- Zr2Ti3PtSb3 (P6_3/mcm, hexagonal): r2SCAN+rVV10 average volume per atom 19 Å^3/atom
- CsIn2I6 (F222, orthorhombic): PBE average volume per atom 129 Å^3/atom
- CuAu7 (C2/m, monoclinic): r2SCAN average volume per atom 17 Å^3/atom
- KSbSe2 (C2/c, monoclinic): r2SCAN+rVV10 average volume per atom 32 Å^3/atom [experimental value: KSbSe2 (P-1): volume 30.48 Å³/atom (diffraction)]
- Rb3BaI5 (P6_3/mmc, hexagonal): r2SCAN average volume per atom 59 Å^3/atom
- Na3SbS4 (I-42m, tetragonal): PBE average volume per atom 30 Å^3/atom [experimental value: Na3SbS4 (P-421c): volume 23.39 Å³/atom (diffraction)]
- ordered Mg0.5Zn0.5S (Pna2_1, orthorhombic): PBE average volume per atom 22 Å^3/atom
- Sc3Hf (P6_3/mmc, hexagonal): PBE average volume per atom 24 Å^3/atom
- Fe3Ir (P6_3/mmc, hexagonal): PBE average volume per atom 12 Å^3/atom
- Mg3Hf2O7 (P-1, triclinic): HSEsol average volume per atom 12 Å^3/atom
- CuVF5 (C2/c): r2SCAN+U average volume per atom 12 Å^3/atom
- Cs2Hg3I8·H2O (Cm): r2SCAN+rVV10 average volume per atom 36 Å^3/atom [experimental value: volume 36.67 Å³/atom (296 K, diffraction)]
- PbMn2O6 (P-31m, trigonal): r2SCAN+U average volume per atom 11 Å^3/atom
- ScPtCu (Cmcm, orthorhombic): r2SCAN average volume per atom 16 Å^3/atom
- KTiF5 (I2_12_12_1, orthorhombic): PBEsol average volume per atom 16 Å^3/atom
- K2LiCoBr6 (Fm-3m, cubic): r2SCAN+rVV10 average volume per atom 26 Å^3/atom
- Ti3Ta2Os5 (P4/mmm, tetragonal): PBE average volume per atom 15 Å^3/atom
- Sc(CN2)Cl (Cmmm): r2SCAN average volume per atom 17 Å^3/atom
- covellite CuS: PBE average volume per atom 17 Å^3/atom [experimental value: volume 16.82 Å³/atom (55 K, diffraction)]
- Nd5GeSb3 (P6_3/mcm, hexagonal): r2SCAN average volume per atom 29 Å^3/atom
- Cs2LiVO4 (Cmc2_1, orthorhombic): PBE average volume per atom 20 Å^3/atom [experimental value: volume 19.02 Å³/atom (diffraction)]
- Li2TiVO4 (I-4m2): r2SCAN average volume per atom 9 Å^3/atom
- O′3-type Na3Co2SbO6: r2SCAN+U average volume per atom 11 Å^3/atom
- Cr3RuO6(OH)2 (C2/m, monoclinic): r2SCAN average volume per atom 9 Å^3/atom
- ordered In0.25Ga0.75 (Pmc2_1, orthorhombic): r2SCAN average volume per atom 22 Å^3/atom
- ScTiAsSe2 (R3m): PBE+D3 average volume per atom 21 Å^3/atom
- Ni2AsSe (P-6m2, hexagonal): PBE average volume per atom 15 Å^3/atom
- BaHgF4 (I4_1/amd, tetragonal): r2SCAN+rVV10 average volume per atom 17 Å^3/atom
- CaCo(TeO3)2 (P2_1/c, monoclinic): r2SCAN+U average volume per atom 14 Å^3/atom
- Cs5SbI2 (P4/mmm, tetragonal): optB86b-vdW average volume per atom 48 Å^3/atom
- K3YIr2O9 (P6_3/mmc, hexagonal): HSE06 average volume per atom 15 Å^3/atom
- ZnNiF5 (C2, monoclinic): r2SCAN+U average volume per atom 11 Å^3/atom